revTPSS predicts that WPdPt (Cmcm) (+3.6% biaxial strain in the (100) plane, other dimensions held) has a calculated band gap Eg of 0.00 eV.
GGA-PBEsol predicts that orthorhombic Au2In (Cmc2_1) has an E_f of -0.15 eV per atom.
As measured, unstrained SiC (R3m) has a volume of 10.36 Å³/atom (diffraction). GFN1-xTB (tight binding) gives orthorhombic silicon carbide (Imm2) (biaxially strained by +2.25% in the (010) plane) a mean atomic volume of 12.0 Å³ per atom.
AM05 gives CaMg3H4N4 (P2) a Hill shear modulus of 28.14 GPa, a Hill Young's modulus EH of 74.58 GPa, a maximum phonon frequency at Γ (simulation cell) of 3155 cm-1, a Hill-averaged Poisson ratio of 0.325, a vL (polycrystal) of 6.899 km s⁻¹ and a polycrystalline shear wave velocity of 3.513 km s⁻¹.
BEEF-vdW gives monoclinic AgGaSTe (Cc) an orientationally averaged effective hole mass (harmonic average) of 0.194 mₑ.
GGA-PBEsol predicts that orthorhombic TiTaSi2 (Pmc2_1) (remark: without LO-TO splitting) has a top zone-centre optical mode of 462 cm-1.
PET-OMat-S (machine-learned potential) predicts that rhombohedral Pb4SSe2Te (R3m) (biaxially strained by +3% in the (11-20) plane) has a frequency of the lowest Γ-point optical mode (negative values denote imaginary frequencies) of 22.64 cm-1.
HSE gives orthorhombic WMoRhRu (Pmmm) a density of states N(E) averaged over approximately EF ± 0.2 eV of 0.605 states/eV per atom, a mean Fermi velocity ⟨vF⟩ of 6.842 10⁵ m/s, a Hill shear modulus of 168.9 GPa, a Hill Young's modulus EH of 432.1 GPa, a Hill-averaged Poisson ratio of 0.279 and a vL (polycrystal) of 6.280 km s⁻¹.